{"formula": "HfZr3N4", "sg": "Pm-3m", "xc": "DFT-PBEsol", "bulk modulus K [GPa]": 275}
{"formula": "macedonite (lead titanium oxide)", "case": "+2% (001) biaxial strain", "xc": "DFT-PBEsol", "bulk modulus K [GPa]": 98, "measured": "unstrained PbTiO3 (tetragonal perovskite, P4mm): bulk modulus 82.4 GPa (Birch-Murnaghan fit, K0' assumed 4.0, X-ray diffraction compression)"}
{"formula": "InAg2Sb", "sg": "P-6m2", "xc": "PET-MAD-S 1.6 (machine-learned potential)", "bulk modulus K [GPa]": 63}
{"formula": "antifluorite rubidium sulphide", "xc": "DFT-PBEsol", "bulk modulus K [GPa]": 18}
{"formula": "TiRhIrAl", "sg": "P4mm, tetragonal", "xc": "MACE-MPA-0 (machine-learned potential)", "remark": "doubtful: the cell is unstable against strain in DFT", "bulk modulus K [GPa]": 217}
{"formula": "MgZn3S4", "sg": "P-43m", "xc": "DFT-PBEsol", "bulk modulus K [GPa]": 72}
{"formula": "TiSi3C4", "sg": "P-4m2", "xc": "DFT-PBEsol", "bulk modulus K [GPa]": 205}
{"formula": "rocksalt scandium phosphide", "sg": "Fm3̄m, cubic", "xc": "DFT-PBEsol", "bulk modulus K [GPa]": 104}
{"formula": "InAlP2", "sg": "P-4m2", "xc": "PET-OMAD-S (machine-learned potential)", "bulk modulus K [GPa]": 73}
{"formula": "cubic zirconium oxysulfide", "xc": "PET-OMAD-S (machine-learned potential)", "bulk modulus K [GPa]": 136}
{"formula": "rock-salt CaSe", "sg": "Fm-3m", "case": "+2.4% biaxial strain in the (001) plane", "xc": "DFT-PBEsol", "bulk modulus K [GPa]": 44, "measured": "unstrained CaSe (Fm-3m): bulk modulus 51 GPa"}
{"formula": "NaAlSi", "sg": "P4/nmm, tetragonal", "case": "under 2 GPa", "xc": "DFT-PBEsol", "bulk modulus K [GPa]": 52}
{"formula": "HgGa₂", "sg": "Fm3̄m, cubic", "xc": "DFT-PBEsol", "bulk modulus K [GPa]": 52}
{"formula": "zincblende boron nitride", "case": "+1% (001) biaxial strain", "xc": "DFT-PBEsol", "bulk modulus K [GPa]": 365, "measured": "unstrained BN (zinc blende, F-43m): bulk modulus 400 GPa (300 K, adiabatic, derived from elastic constants)"}
{"formula": "CoMoSi₄", "sg": "P4/mmm, tetragonal", "xc": "DFT-PBEsol", "bulk modulus K [GPa]": 207}
{"formula": "TaSiN₂", "sg": "P3m1, trigonal", "xc": "DFT-PBEsol", "bulk modulus K [GPa]": 258}
{"formula": "BaCd", "sg": "Pm3̄m, cubic", "xc": "PET-OMAD-S (machine-learned potential)", "bulk modulus K [GPa]": 23}
{"formula": "ordered AgBr₀.₇₅Cl₀.₂₅", "sg": "Pm3̄m, cubic", "xc": "DFT-PBEsol", "bulk modulus K [GPa]": 53}
{"formula": "AlBN₂", "sg": "Cm, monoclinic", "case": "-0.5% (001) biaxial strain", "xc": "rev-vdW-DF2", "bulk modulus K [GPa]": 222}
{"formula": "chalcopyrite silver aluminium telluride", "xc": "DFT-PBEsol", "bulk modulus K [GPa]": 50}
{"formula": "B1 hafnium monocarbide", "xc": "DFT-PBE", "bulk modulus K [GPa]": 239, "measured": "bulk modulus 242 GPa (room-temperature experiment of Brown et al. 1966)"}
{"formula": "α-zirconium", "xc": "DFT-PBE", "bulk modulus K [GPa]": 94, "measured": "bulk modulus 89 GPa"}
{"formula": "2H-zinc(II) sulfide", "xc": "WC", "bulk modulus K [GPa]": 93, "measured": "bulk modulus 76 GPa (single crystal)"}
{"formula": "delafossite ScCuO₂", "sg": "R3̄m, rhombohedral", "xc": "DFT (LDA)", "bulk modulus K [GPa]": 162}